crystal, space group, system, functional, remark, result, experimental value
ZnMg2N2, R-3m, -, r²SCAN, -, density 3.44 g/cm³; cohesive energy 3.55 eV/atom, -
AlPt2NaO6, C2, -, r2SCAN+rVV10, -, shear modulus 44 GPa; Young's modulus 109 GPa, -
Sr2BN5, R-3m, -, a fit to the RPA's screening (on r2SCAN's bands), -, inverse range of the screening 1.26 Å⁻¹, -
AlLiSiO4, Pc, -, HSE, -, computed least direct gap 7.13 eV; density 2.57 g/cm³; energy above competing phases 28 meV/atom, AlLiSiO4 (eucryptite): density 2.67 g/cm³ (specific gravity)
Ga2Os4NbTa3, R-3m, -, r²SCAN, -, shear modulus 120 GPa; Young's modulus 312 GPa, -
Rh2CaAs2, I4/mmm, spin-paired calculation, r²SCAN, -, computed band gap 0.00 eV, -
PtUSb, Imm2, -, GGA-PBE, -, formation energy -0.50 eV per atom, -
BaCaMg4P4, P-3m1, -, r²SCAN, -, shear modulus 43 GPa; Young's modulus 103 GPa, -
ZnAuPdZr, F-43m, -, GGA-PBE, -, bulk modulus 136 GPa, -
P4S14, P-1, -, r2SCAN+D4, -, magnetic moment 0.00 μB per atom, -
VLiCl3, P63/mmc, -, GGA-PBE, -, computed band gap 1.61 eV, -
ScAuRb2Cl6, Fm-3m, -, r2SCAN+rVV10, -, density 3.80 g/cm³; energy above competing phases 111 meV/atom; cohesive energy 3.71 eV/atom, -
magnesium carbodiimide, R-3m, -, r²SCAN, -, bulk modulus 106 GPa, -
NaRuP2O8, R-3, -, r²SCAN, -, largest atomic moment 1.50 μB; magnetisation 0.00 T; lead of parallel spins over the best other order -20 meV per magnetic atom, -
UIr2Be2, I4/mmm, -, r²SCAN, -, density 14.52 g/cm³; cohesive energy 6.08 eV/atom; states at Fermi level 0.699 per eV per atom, -
MnPoBr6, R3, -, r2SCAN+U+rVV10, the magnetic order is undecided, magnetic moment 0.00 μB per atom, -
Sc4Sb2O, I4/mmm, -, r²SCAN, -, volume 20.0 Å³ per atom, -
Mg3SeO6, R3, -, HSE, -, computed band gap 4.61 eV, -
RhTaSi, P-62m, -, r²SCAN, -, density 11.85 g/cm³; energy above competing phases 107 meV/atom; cohesive energy 6.80 eV/atom; states at Fermi level 0.44 per eV per atom, -
Mg3Ac2P4, P3m1, -, r2SCANh, -, formation energy -1.24 eV per atom, -
HfCr3MgN5, P21/m, -, r²SCAN, -, largest atomic moment 2.37 μB; magnetisation 0.00 T; lead of parallel spins over the best other order -201 meV per magnetic atom, -
Na2AuSb, Cmcm, -, r²SCAN, -, formation energy -0.55 eV per atom, -
CdCl2-type cobaltous chloride, R-3m, -, HSE, -, computed least direct gap 4.19 eV, "optical gap 3.35 eV (single crystal, charge-transfer absorption edge)"
double half-Heusler NiFeTi2Sb2, I-42d, -, r²SCAN, -, density 7.42 g/cm³; energy above competing phases -71 meV/atom; cohesive energy 4.54 eV/atom, -